DFT results

LDA run on In2Al3As5 (R3m) finished: ΔH_f = -0.34 eV/atom
PBEsol run on NbAs (#109), (100) biaxial strain, ε = +3% finished: mean atomic volume = 17.7 Å³/atom; vs experimental value: unstrained NbAs (I41md): volume 17.39 Å³/atom (diffraction)
HSE06@PBE run on AlBNP (#187), biaxially strained by +2% in the (0001) plane, cell otherwise fixed finished: computed min. direct gap = 0.835 eV
MACE-MPA-0 (machine-learned potential) run on Zr2ScNaO6 (#123) finished: ΔH_f = -2.90 eV/atom
LDA run on W3Ta (#65) finished: mean atomic volume = 15.7 Å³/atom
PBE run on In6PAs3Sb2 (P3m1) finished: ΔH_f = -0.18 eV/atom
PBE run on Ni3Pd2Co3 (#6), (001) biaxial strain, ε = -2% finished: lattice constant a = 4.396 Å, cell parameter along the b axis = 2.550 Å, cell length c = 8.480 Å, crystallographic density D_x = 9.883 g/cc, average nearest-neighbor distance = 2.497 Å, distance from nickel to the closest atom in its first coordination shell = 2.448 Å
r2SCAN run on TaCrO4 (#31), AFM stacking of FM (001) layers (remark: doubtful: it includes the strain energy of another functional's geometry) finished: energy referenced to the state obtained from a ferromagnetic (FM) initial guess = 4.19 meV per Cr atom
GW (G0W0 from PBEsol) run on BaPbZr2O6 (Pmm2) finished: computed min. direct gap = 4.693 eV
PBEsol run on LuIn2Ga (P4/mmm) finished: lattice constant a = 4.369 Å, cell length c = 4.487 Å, crystallographic density D_x = 9.194 g/cc, average nearest-neighbor distance = 3.090 Å, distance from indium to the closest atom in its first coordination shell = 3.090 Å, longest In bond length in the first coordination shell = 3.132 Å
PET-OMAD-S (machine-learned potential) run on Pb7Bi4Se13 (C2/m), -1% uniaxial strain along [100] finished: mean atomic volume = 28.5 Å³/atom; vs experimental value: unstrained Pb7Bi4Se13 (C2/m): volume 28.43 Å³/atom (100 K, diffraction)
HSE06 run on ZnCdTeSe (#24) finished: computed band gap = 1.63 eV
PBEsol run on Zn3Nb (#221), same cell size and shape as VZn3 finished: density of states N(E) averaged over approximately E_F ± 0.2 eV = 0.306 states/eV per atom, ⟨v_F⟩ = 5.989 10⁵ m/s, G_VRH = 106.3 GPa, isotropic Young's modulus in the Voigt–Reuss–Hill (VRH) scheme = 272.4 GPa, elastic stiffness constant C11 = 307.6 GPa, elastic stiffness constant C12 = 158.2 GPa
r2SCAN+rVV10 run on LaInN2 (P4/mmm) finished: mean atomic volume = 15.9 Å³/atom
PET-OMat-S (machine-learned potential) run on Ni3VSi8 (#65) finished: mean atomic volume = 13.8 Å³/atom
PET-OMat-S (machine-learned potential) run on Au2CuSn3 (Cm) finished: mean atomic volume = 22.4 Å³/atom
MACE-MPA-0+D3(BJ) (machine-learned potential) run on Sn3ZrS8 (#12), [010] axis strained uniaxially by +0.5% finished: energy difference ΔE with respect to the unstrained lattice = 0.235 meV/atom, longitudinal stress in uniaxial tension (+) or compression (−) = 0.653 GPa
LDA run on PbHfBa2O6 (#123), under an applied pressure of 2.5 GPa finished: mean atomic volume = 14.5 Å³/atom
PBE run on Ru3LaSi2 (#191) finished: density of states N(E) averaged over approximately E_F ± 0.2 eV = 1.001 states/eV per atom
SCAN run on rock-salt SrO (Fm-3m), +1% uniaxial strain along [001] finished: mean atomic volume = 17.3 Å³/atom; vs experimental value: unstrained SrO (Fm-3m): volume 17.19 Å³/atom (298 K, diffraction)
PBE run on Zn3S2Te (#156) finished: electron effective mass = 0.13 m_e
PBE run on PbHg2P2 (#115) finished: lattice constant a = 3.915 Å, cell length c = 7.860 Å, crystallographic density D_x = 9.238 g/cc, average nearest-neighbor distance = 2.843 Å, distance from mercury to the closest atom in its first coordination shell = 2.797 Å, longest Hg bond length in the first coordination shell = 2.839 Å
r2SCAN+D3(BJ)-ATM run on NbTaSc2O8 (#82) finished: electron effective mass = 2.36 m_e
SevenNet-l3i5 (machine-learned potential) run on Fe2SeTe (#187), [1-100] axis strained uniaxially by -1.5% finished: energy difference ΔE with respect to the unstrained lattice = 1.279 meV/atom, longitudinal stress in uniaxial tension (+) or compression (−) = -1.616 GPa
LDA run on Ga7Te10 (#155), under an applied pressure of 4 GPa finished: electron effective mass = 0.34 m_e
HSE06@PBE run on ZrS2, nanosheet finished: valence band maximum below the vacuum level = 7.47 eV
PBE run on TiSiO4 (#216) finished: lattice constant a = 7.951 Å, crystallographic density D_x = 1.849 g/cc, average nearest-neighbor distance = 1.662 Å, distance from titanium to the closest atom in its first coordination shell = 1.810 Å, longest Ti bond length in the first coordination shell = 1.810 Å
PET-OMat-S (machine-learned potential) run on Fe4NiMgO8 (#216) finished: mean atomic volume = 10.2 Å³/atom
PBE run on D023 Al3Hf, (110) biaxial strain, ε = +1% finished: density of states N(E) averaged over approximately E_F ± 0.2 eV = 0.282 states/eV per atom, energy difference ΔE with respect to the unstrained lattice = 2.695 meV/atom, ⟨σ_∥⟩ (tension positive) = 2.455 GPa
PBE0@PBE run on HfSnSi2O8 (I-4m2), -1.5% biaxial strain in the (001) plane finished: computed min. direct gap = 5.734 eV
PBE run on MgMn5Ir2 (Amm2) (remark: doubtful) finished: ΔH_f = -0.05 eV/atom
PBEsol run on aphthitalite (NaK3S2O8), under an applied pressure of 2.5 GPa finished: electron effective mass = 0.51 m_e